Simulation summary

[vdW-DF2] HfZrNbTe6 (P3m1): DOS within ~0.2 eV of EF = 0.491 states/eV per atom
[LAK] Ta2RuIrO8 (Cmmm): DOS within ~0.4 eV of EF = 0.181 states/eV per atom, spin polarization ratio near the Fermi energy = -42.78 %, highest spin magnetic moment among all atomic sites = 0.831 μB
[rev-vdW-DF2] Ga2NP (P3m1): volume = 15.2 Å3/atom
[DFT-PBE] ordered Hf0.5Zr0.25Ti0.25O2 (I-42m), [100] axis strained uniaxially by -1.6%: electron effective mass = 2.77 m0
[DFT-PBE] Fe2CoPd (P-6m2): DOS within ~0.2 eV of EF = 1.259 states/eV per atom, mean Fermi velocity ⟨vF⟩ = 2.275 10⁵ m/s, spin polarization ratio near the Fermi energy = -74.06 %, highest spin magnetic moment among all atomic sites = 2.714 μB, free-carrier plasma energy averaged over all directions = 5.438 eV, free-carrier plasma energy in the ab plane = 5.830 eV
[MACE-MPA-0 (machine-learned potential)] ordered Cd0.5Hg0.5BeS2 (P3m1): elastic stiffness coefficient c44 = 21.52 GPa, Poisson's ratio (Voigt–Reuss–Hill average) = 0.329, polycrystalline longitudinal elastic wave velocity vl = 4.446 km s⁻¹, isotropic aggregate VS = 2.243 km s⁻¹, Debye characteristic temperature from elastic data = 275.4 K
[MACE-MPA-0 (machine-learned potential)] ordered Ta0.5Nb0.5N (P3m1): GH = 42.83 GPa, VRH-averaged elastic modulus E = 120.9 GPa, elastic stiffness coefficient c11 = 280.5 GPa, elastic stiffness coefficient c12 = 198.4 GPa, elastic stiffness coefficient c13 = 195.4 GPa, elastic stiffness coefficient c33 = 301.7 GPa
[DFT (LDA)] HfTi2N3 (P-3m1): DOS within ~0.2 eV of EF = 0.346 states/eV per atom
[PBE+D3(BJ)] BiTaSe4 (Cm), +1% biaxial strain in the (100) plane: largest Se–ligand distance in the first coordination shell = 2.942 Å, out-of-plane strain normal to (100) = -0.733 %
[MEAM (force field)] osbornite (titanium(III) nitride), -1% biaxial strain parallel to (001): volume = 9.4 Å3/atom [experiment: unstrained TiN (Fm-3m): volume 9.51 Å³/atom (diffraction)]
[DFT-PBE] ordered Sn0.75Ge0.25O2 (C2/m): hole eff. mass (directional harmonic avg.) = 1.477 m0
[rev-vdW-DF2] MgPbO2 (P4mm): computed bandgap energy = 1.76 eV